{"formula": "NaNbN₂ (sodium niobium nitride)", "sg": "R-3m", "case": "-1% uniaxial strain along [1-100]", "xc": "r²SCAN", "lattice constant a [Å]": 3.103, "lattice constant c [Å]": 16.87, "density [g/cm³]": 5.064, "mean distance to the nearest neighbour [Å]": 2.192, "shortest distance from N to its first shell of neighbours [Å]": 2.097, "longest distance from N to its first shell of neighbours [Å]": 2.109, "expt.": "unstrained NaNbN2 (R-3m): a = 3.144, c = 16.942 Å (single crystal, single-crystal diffraction)"}
{"formula": "LaBiFe₂O₆ (lanthanum bismuth iron oxide)", "sg": "R3", "case": "+1.6% biaxial strain in the (0001) plane", "xc": "r²SCAN", "lattice constant a [Å]": 5.695, "lattice constant c [Å]": 13.52, "density [g/cm³]": 7.288, "mean distance to the nearest neighbour [Å]": 2.066, "shortest distance from Bi to its first shell of neighbours [Å]": 2.323, "longest distance from Bi to its first shell of neighbours [Å]": 2.459}
{"formula": "intermetallic MgHfNb₂", "sg": "Pmm2", "case": "at 8 GPa", "xc": "PBEsol", "lattice constant a [Å]": 2.864, "lattice constant b [Å]": 4.867, "lattice constant c [Å]": 5.160, "density [g/cm³]": 8.972, "mean distance to the nearest neighbour [Å]": 2.864, "mean distance from the Nb site to its 12 nearest neighbours [Å]": 2.942}
{"formula": "Pb2ZrSnO6", "sg": "Cm", "xc": "r²SCAN", "lattice constant a [Å]": 8.300, "lattice constant b [Å]": 8.229, "lattice constant c [Å]": 4.172, "density [g/cm³]": 8.397, "mean distance to the nearest neighbour [Å]": 2.108, "β of the conventional cell [°]": 90.85}
{"formula": "Ta₂S₅ (tantalum sulfide)", "sg": "Pmm2", "xc": "PBE", "lattice constant a [Å]": 4.701, "lattice constant b [Å]": 8.971, "lattice constant c [Å]": 7.597, "density [g/cm³]": 5.414, "mean distance to the nearest neighbour [Å]": 2.355, "shortest distance from Ta to another atom [Å]": 2.257}
{"formula": "ordered Hf₀.₅Ti₀.₅O₂", "sg": "P-4m2", "xc": "PBE", "lattice constant a [Å]": 3.505, "lattice constant c [Å]": 5.267, "density [g/cm³]": 7.451, "mean distance to the nearest neighbour [Å]": 1.984, "expt.": "Hf0.5Ti0.5O2 (Pbcn): density 7.21 g/cm³"}
{"formula": "lutetium tantalate", "sg": "P-4m2", "case": "at 4.5 GPa", "xc": "PBEsol", "lattice constant a [Å]": 3.508, "lattice constant c [Å]": 5.171, "density [g/cm³]": 10.96, "mean distance to the nearest neighbour [Å]": 2.065, "mean distance from the Lu site to its 4 nearest neighbours [Å]": 2.119, "expt.": "LuTaO4 (phase not stated) at ambient pressure: density 9.75 g/cm³"}
{"formula": "Cd₅HgTe₆ (cadmium mercury telluride)", "sg": "C2/m", "case": "at 1 GPa", "xc": "PBE", "lattice constant a [Å]": 22.48, "lattice constant b [Å]": 4.286, "lattice constant c [Å]": 7.608, "density [g/cm³]": 7.286, "mean distance to the nearest neighbour [Å]": 2.904, "shortest distance from Te to its first shell of neighbours [Å]": 2.742}